{"formula": "triclinic B2Mg2O5", "expt.": "B2Mg2O5 (phase not stated): Young's modulus 264.6 GPa (single crystal, whiskers, presumably along whisker axis)", "xc": "r2SCAN", "shear elastic modulus [GPa]": 66, "E-modulus [GPa]": 170}
{"formula": "AsIn3Se", "sg": "No. 160", "xc": "r2SCAN", "shear elastic modulus [GPa]": 24, "E-modulus [GPa]": 61}
{"formula": "Tc2Zr13", "sg": "No. 87", "xc": "r2SCAN", "shear elastic modulus [GPa]": 23, "E-modulus [GPa]": 63}
{"formula": "Ra2AuP", "sg": "Fm-3m", "xc": "r2SCAN+rVV10", "shear elastic modulus [GPa]": 24, "E-modulus [GPa]": 61}
{"formula": "Nb4O7Ta6", "sg": "No. 123", "xc": "r2SCAN", "shear elastic modulus [GPa]": 111, "E-modulus [GPa]": 292}
{"formula": "AsP5Ru6Ti6", "sg": "No. 189", "xc": "r2SCAN+rVV10", "shear elastic modulus [GPa]": 107, "E-modulus [GPa]": 280}
{"formula": "CuAu-type CuInSe2", "expt.": "CuInSe2 (I-42d): shear modulus 21.81 GPa (polycrystal, 295 K, from pulse-echo speeds of sound), Young's modulus 58.94 GPa (polycrystal, 295 K, from pulse-echo speeds of sound)", "xc": "r2SCAN", "shear elastic modulus [GPa]": 23, "E-modulus [GPa]": 62}
{"formula": "Al2Ca3GaGe3KO14", "sg": "No. 8", "xc": "r2SCAN+rVV10", "shear elastic modulus [GPa]": 45, "E-modulus [GPa]": 117}
{"formula": "Al4O11Y4", "sg": "No. 1", "xc": "r2SCAN", "shear elastic modulus [GPa]": 114, "E-modulus [GPa]": 283}
{"formula": "PbPtO2", "sg": "Pccm", "xc": "r2SCAN+rVV10", "shear elastic modulus [GPa]": 24, "E-modulus [GPa]": 67}
{"formula": "AgGa2Ge2As5", "sg": "C2", "xc": "r2SCAN", "shear elastic modulus [GPa]": 38, "E-modulus [GPa]": 95}
{"formula": "Cs6H2Pd", "sg": "No. 164", "xc": "r2SCAN+rVV10", "shear elastic modulus [GPa]": 1, "E-modulus [GPa]": 3}